LDA predicts that Ru7Pt (space group P4/mmm) (remark: doubtful) has an index of refraction at 589 nm of 3.321. PET-OMat-S (machine-learned potential) gives μ-Nb6Co7 (space group R-3m) (at 20 GPa) an atomic volume of 13 Å³/atom. HSE06 gives Ta5WMn4 (space group P4/mmm, #123) (at 12 GPa) a DOS near E_F (about ±0.2 eV) of 0.352 states/eV per atom. r2SCAN predicts that C12H30I4N2 (space group C2/m, #12) (at 3 GPa) (remark: without LO-TO splitting) has a highest Γ-point phonon frequency of 3191 cm-1. Measurements on C12H30I4N2 (C2/m) at ambient pressure find a highest zone-centre phonon of 3011 cm⁻¹ (ATR infrared). TM predicts that 2H-TaS2 has a DOS near E_F (about ±0.2 eV) of 0.774 states/eV per atom. MACE-MPA-0 (machine-learned potential) gives TiCoGe (space group P63/mmc) an atomic volume of 14 Å³/atom. MACE-MPA-0 (machine-learned potential) gives NaLiPb2Cl6 (space group R3, #146) a heat of formation of -1.5 eV per atom. LDA predicts that TaZn7 (space group Fm-3m) has an atomic volume of 14 Å³/atom. MVS gives Mg2CoSn (space group P63/mmc) (+1% biaxial strain in the (0001) plane) a DOS near E_F (about ±0.2 eV) of 0.585 states/eV per atom. SevenNet-0 (machine-learned potential) predicts that Mg3Sc4Al (space group P4/mmm) has a Voigt–Reuss–Hill shear modulus of 16.44 GPa, a VRH Young's modulus of 44.92 GPa, a c11 of 65.23 GPa, a c12 of 48.85 GPa, a c13 of 52.75 GPa and a c33 of 65.06 GPa. r2SCAN gives Ti2CrCN2 (space group Fmm2, #42) a maximum first-shell bond length around titanium of 2.180 angstrom. PET-MAD-S 1.6 (machine-learned potential) predicts that SrZrO3 (space group Cmcm, #63) (at 7.5 GPa) has an atomic volume of 13 Å³/atom. Experimentally, SrZrO3 (Pnma) at ambient pressure has a volume of 13.79 Å³/atom (diffraction). r2SCAN predicts that Y3InN2 (space group P63/mmc, #194) (at 16 GPa) has a DOS near E_F (about ±0.4 eV) of 0.319 states/eV per atom. PBEsol predicts that La4Al2O (space group I4/mmm, #139) has a DOS near E_F (about ±0.2 eV) of 0.960 states/eV per atom, a Voigt–Reuss–Hill shear modulus of 13.33 GPa, a VRH Young's modulus of 37.07 GPa, a c11 of 113.0 GPa, a c12 of 33.87 GPa and a c13 of 38.46 GPa. r2SCAN predicts that W5Mo7 (space group P2/m) (+2% biaxial strain in the (001) plane) (remark: doubtful) has an index of refraction at 589 nm of 3.932. EAM (force field) gives NiAu4Cu3 (space group Pmmm, #47) (remark: doubtful: it relaxed to a cell whose proportions differ from the given one's by over 8%) a frequency of the lowest Γ-point optical mode (negative values denote imaginary frequencies) of 65.78 cm-1.